First-principles data

Zn2Si (Fm-3m); OFR2; volume per atom: 16.4 Å³ per atom
trigonal SnBi4Se7 (P-3m1); DFT-LDA; formation energy from the elements: -0.39 eV atom⁻¹
tetragonal HfSnO4 (I-4m2); GLLB-SC; theoretical energy gap: 5.86 eV
chalcopyrite silver gallium telluride; AM05 (remark: doubtful: it includes the strain energy of another functional's geometry); formation energy from the elements: -0.25 eV atom⁻¹ [experiment: formation enthalpy = -140.2 kJ/mol, or -0.3633 eV/atom]
rhombohedral TiNbMo3 (R3m); MACE-MPA-0 (machine-learned potential); formation energy from the elements: -0.14 eV atom⁻¹
tetragonal Cd4ZnTe5 (I-4m2); DFT (PBEsol); second-order elastic constant C13: 36.54 GPa; second-order elastic constant C33: 55.74 GPa; second-order elastic constant C44: 21.16 GPa; polycrystalline Poisson's ratio ν (Hill average): 0.339; longitudinal sound velocity vl (polycrystalline): 3.302 km/s; polycrystalline shear wave velocity: 1.631 km/s
triclinic calcium pyrovanadate (Ca2V2O7) (P-1); SOGGA11-X; theoretical energy gap: 6.81 eV [experiment: band gap = 2.67 eV (powder, UV-visible absorption edge)]
CsLaTe2 (R3m), -2.4% uniaxial strain along [11-20]; rVV10; theoretical energy gap: 1.50 eV
orthorhombic Cu2HgGeS2Te2 (Fmm2), +1.6% biaxial strain in the (010) plane; r2SCAN meta-GGA; electronic DOS in a window of about ±0.2 eV centered on the Fermi energy: 0.104 states/eV per atom; strain energy: 4.166 meV/atom; mean biaxial stress (tension positive): 1.679 GPa
tetragonal ZrTa2W (P4/mmm); EAM (force field); lowest zone-center optical phonon frequency (negative if imaginary): 107.3 cm-1
orthorhombic VW (Cmme), on the lattice of TaW; DFT-LDA; theoretical energy gap: 0.00 eV
tetragonal AgBaOH (P4/nmm); HSE06 hybrid DFT; theoretical energy gap: 0.00 eV
Ca2IrNi (R3m), on the lattice of Sr2IrNi; HSE06+D3(BJ); electronic DOS in a window of about ±0.2 eV centered on the Fermi energy: 0.570 states/eV per atom; average vF: 4.418 10⁵ m/s
CuAgZnGeS4 (I-4), +1.12% shear strain between [110] and [001]; r2SCAN meta-GGA; lowest zone-center optical phonon frequency (negative if imaginary): 57.80 cm-1
rhombohedral Sn2GeSi2 (R-3m), -0.8% biaxial strain in the (0001) plane; DFT-LDA; electronic DOS in a window of about ±0.2 eV centered on the Fermi energy: 0.149 states/eV per atom; strain energy: 1.222 meV/atom; mean biaxial stress (tension positive): -1.040 GPa
AuLiCuPSe4 (I-4); MACE-MPA-0 (machine-learned potential); volume per atom: 22.9 Å³ per atom